Calculated properties

formula & space group & case & measured & method & remark & result \\
\hline
Al1 As5 Ga4 & R3m & Si_Ga center (site 3 of 4), site fraction 1/12 & - & DFT (PBEsol) & - & lattice constant a 4.036 Å; lattice constant c 49.00 Å; mean distance from the doped site to its 4 nearest neighbours 2.401 Å; change in volume per atom 0.070 % \\
C1 Ge1 Si2(112̄0) & P3m1 & 6.8 Å thick film & - & DFT (PBEsol) & - & electron affinity 4.46 eV \\
Hf4Co7Ge6 & Im-3m & neutral Hf-on-Co antisite (6-fold site), 34-atom cell, from the pure elements & - & r2SCAN meta-GGA & - & defect formation energy 1.20 eV \\
Se8 Sn3 Zr1 & P3̄m1 & sheet, layer number N = 1 & - & PET-OMat-S+D3(BJ) (machine-learned potential) & - & cleavage energy 0.36 J/m² \\
As1 B1 Ga2 Sb2(100) & Imm2 & 7.9 Å thick film & - & r2SCAN meta-GGA & - & ionization potential 4.57 eV \\
In1 N1(112̄0) & - & 8.8 Å thick film & bulk In1 N1 (P63mc): band gap = 0.7 eV (approximate) & HSE06 hybrid DFT & - & computed band gap 1.20 eV \\
Al1 Ga3 N3 P1 & Cm & - & - & HSE06 hybrid DFT & - & computed band gap 0.98 eV \\
Al2 Ni1 Ta1 & I4̄m2 & - & - & DFT-LDA & - & lowest optical phonon at the zone centre (negative if imaginary) 123.0 cm⁻¹ \\
Hf3 N5 Ti2(100) & C2/m & 18.2 Å thick film & - & DFT (PBE) & - & surface energy 2.47 J/m² \\
In3 La1(111) & Pm3̄m & 5.4 Å thick film & - & PBEsol+D3(BJ) & - & work function 3.42 eV \\
Ga5AlN3P3 & P3m1 & O substituting for N (next to 3 Al and 1 Ga), 1 in 9 & - & MACE-MPA-0 (machine-learned potential) & - & substitution energy -2.29 eV \\
Au3 Cs1 S2 & P3̄m1 & - & - & DFT-LDA & - & computed band gap 2.40 eV \\
Al1 N1 & - & (110) film, thickness of about 11 Å, with substitution of the outermost Al by Sc & - & rSCAN & - & computed band gap 1.84 eV \\
Ge1 Ni2 Si1 & - & (100) film, ≈9-Å-thick layer & - & r2SCAN meta-GGA & - & work function 4.71 eV \\
Ge1 Pd1 Pt1 Si1 & P2₁/m & - & - & DFT (PBE) & - & density of states within about 0.4 eV of the Fermi level 0.283 states/eV per atom \\
Au1 Sn1 & Cmcm & at a (112̄0) biaxial strain of -1.5% & - & WC & - & density of states within about 0.4 eV of the Fermi level 0.352 states/eV per atom \\
Fe3 Mn2(010) & Fmmm & 3.9 Å thick film & - & DFT (PBEsol) & doubtful & net moment 1.26 μB per atom \\
Ge1 Hf1 Si1 Ti1(010) & Pm & 12.9 Å thick film & - & DFT (PBEsol) & - & work function 3.85 eV \\
Ga2 S1 Se1 & - & neutral S_Se center in a sheet, 32-atom supercell & - & DFT (PBE) & - & electron affinity 4.04 eV \\
Al1 Au2 Mn1(110) & Fm3̄m & 6.7 Å thick film & - & DFT (PBEsol) & - & work function 4.66 eV \\
Br2 Pb1 & - & sheet & - & DFT (PBE) & - & lattice constant a 4.482 Å; mean distance to the nearest neighbour 3.078 Å; height between the outermost atoms 3.334 Å; mean distance from Br to its 3 nearest neighbours 3.078 Å \\
As2 Mo1 Nb1(100) & Imm2 & 10.0 Å thick film & - & r2SCAN meta-GGA & - & density of states within about 0.2 eV of the Fermi level 0.714 states/eV per atom \\
Ge2 Ta1(0001) & P6₂22 & 4.5 Å thick film & - & r2SCAN+rVV10 & doubtful: it includes the strain energy of another functional's geometry & surface energy 1.91 J/m² \\
hcp Co & P63/mmc & (0001) surface, 5.9 Å film & work function = 5.1 eV (hcp, (0001) face, 300 K, photoemission) & DFT (PBEsol) & - & work function 5.13 eV \\